Within GGA-PBE, LuYCo₄ intermetallic (space group F4̄3m) (uniaxial [110] strain of -2%) is found to have a volume of 15 Å³/atom. EuAu5Si3 (space group Cmcm) was studied in PBE+U, where its volume equals 20 Å³/atom. Sc3InN4 (space group Pm-3m) was studied in GGA-PBE (remark: doubtful), where its static dielectric constant equals 71. ZrNb₃ intermetallic (space group Cmmm) was studied in GGA-PBEsol, where its lattice constant a equals 3.298 Å, its lattice constant b equals 4.778 Å, its lattice constant c equals 9.376 Å, its density equals 8.316 g/cm³, its mean distance to the nearest neighbour equals 2.794 Å and its shortest distance from Zr to its first shell of neighbours equals 2.903 Å. Within GGA-PBEsol, HfTi₃O₈ (hafnium titanium oxide) (space group Cmmm) ((001) biaxial strain, ε = -1%) is found to have a longest distance from Ti to its first shell of neighbours of 1.988 Å and a strain normal to the (001) plane of 0.672 %. Within HSE06@PBE, HfZrO₄ (hafnium zirconate) (space group Pc) ((001) biaxial strain, ε = -1.5%) is found to have a computed smallest direct gap of 5.866 eV. NaMnO₂ (sodium manganese(III) oxide) (space group P1̄) was studied in GGA-PBEsol, where its volume equals 11 Å³/atom. When NaMnO2 (C2/m) is measured, the volume is 10.70 Å³/atom (diffraction). SrPbRu₂O₆ (strontium lead ruthenium oxide) (space group P4/mmm) was studied in SevenNet-0 (machine-learned potential), where its elastic constant C44 equals 50.76 GPa, its Poisson's ratio (Hill average) equals 0.384, its longitudinal speed of sound in a polycrystal equals 5.183 km/s, its transverse speed of sound in a polycrystal equals 2.253 km/s and its elastic Debye temperature equals 324.6 K.